First-principles data

r²SCAN gives Fe5Si3 (space group Pbam) a modulus of rigidity (G) of 64 GPa and a tensile modulus of 169 GPa. Experiment gives Fe5Si3 (P63/mcm) a Young's modulus of 225 GPa (polycrystal, 273 K, flexural resonance). r²SCAN gives Be19SiO2N10 (space group P63/mmc) a modulus of rigidity (G) of 166 GPa and a tensile modulus of 390 GPa. r2SCAN+U gives NiMnAl2O6 (space group R3) a modulus of rigidity (G) of 136 GPa and a tensile modulus of 342 GPa. r²SCAN gives Ti3VN4 (space group R-3m) a modulus of rigidity (G) of 192 GPa and a tensile modulus of 469 GPa. r²SCAN predicts that Zr6MnRu3Ga2O2 (space group Imm2) has a modulus of rigidity (G) of 91 GPa and a tensile modulus of 233 GPa. r²SCAN predicts that CoNi2B3 (space group Cmcm) has a modulus of rigidity (G) of 136 GPa and a tensile modulus of 353 GPa. r²SCAN gives Mg2Ge2O4(O2) (space group C2) a modulus of rigidity (G) of 31 GPa and a tensile modulus of 82 GPa. r2SCAN+U predicts that Co5AsO8 (space group C2/m) has a modulus of rigidity (G) of 66 GPa and a tensile modulus of 175 GPa. r²SCAN predicts that YCoC2 (space group Amm2) has a modulus of rigidity (G) of 103 GPa and a tensile modulus of 258 GPa. r²SCAN predicts that NiPd2 (space group I4/mmm) has a modulus of rigidity (G) of 72 GPa and a tensile modulus of 192 GPa. r2SCAN+U predicts that MgNiO2 (space group Pnnm) has a modulus of rigidity (G) of 108 GPa and a tensile modulus of 272 GPa. r2SCAN+U predicts that CuMnBO3 (space group P1) has a modulus of rigidity (G) of 12 GPa and a tensile modulus of 34 GPa.